Q: What does r2SCAN meta-GGA give for Ta₃CuGe₂C (Fd3̄m)?
A: The volume is 14.0 Å³/atom.

Q: What does r2SCAN meta-GGA give for PaSnGe (Cmcm)?
A: The volume is 23.8 Å³/atom.

Task: estimate the r2SCAN meta-GGA result for RbKNaTlF₆ (P2₁/c).
Answer: volume 17.1 Å³/atom

Q: What does r2SCAN meta-GGA give for ScNiAl (Cmcm)?
A: The volume is 15.3 Å³/atom.

Q: What does r2SCAN meta-GGA give for TeO₂ (tellurium(IV) oxide) (Pnma)?
A: The volume is 14.7 Å³/atom.
In the lab, TeO2 (P41212) shows a volume of 14.66 Å³/atom (diffraction).

Q: What does r2SCAN meta-GGA give for Fe₂Rh₃Al (P3̄m1)?
A: The volume is 13.3 Å³/atom.

Q: What does r2SCAN meta-GGA give for Ba₈Hf₈O₂₃(O₂) (Pmmm)?
A: The volume is 14.4 Å³/atom.

Q: What does r2SCAN meta-GGA give for BaNiAs₂ (Cmcm)?
A: The volume is 21.6 Å³/atom.

Q: What does r2SCAN meta-GGA give for Ni₉Al₈Si₈ (F4̄3m)?
A: The volume is 13.3 Å³/atom.

Task: estimate the r2SCAN meta-GGA result for Cr3Ir2Au2 (I4/mmm).
Answer: volume 14.9 Å³/atom

Q: What does r2SCAN meta-GGA give for InZr₄N₄ (I4/mmm)?
A: The volume is 15.1 Å³/atom.

Task: estimate the r2SCAN meta-GGA result for MoGa₂ (Cmcm).
Answer: volume 15.1 Å³/atom